How well do first-principles methods describe half-Heusler TbNiSb?

### Lattice constant a
| source | value | notes |
|---|---|---|
| PBEsol | 6.269 Å | calculated |
| PBE | 6.387 Å | calculated |
| measured | 6.304 Å | powder |

### Volume
| source | value | notes |
|---|---|---|
| PBEsol | 20.53 Å³/atom | calculated |
| r2SCAN | 21.17 Å³/atom | calculated |
| MACE-MPA-0 (machine-learned potential) | 21.64 Å³/atom | calculated |
| PET-OMat-S (machine-learned potential) | 21.52 Å³/atom | calculated |
| PBE | 21.71 Å³/atom | calculated |
| measured | 21.11 Å³/atom | diffraction |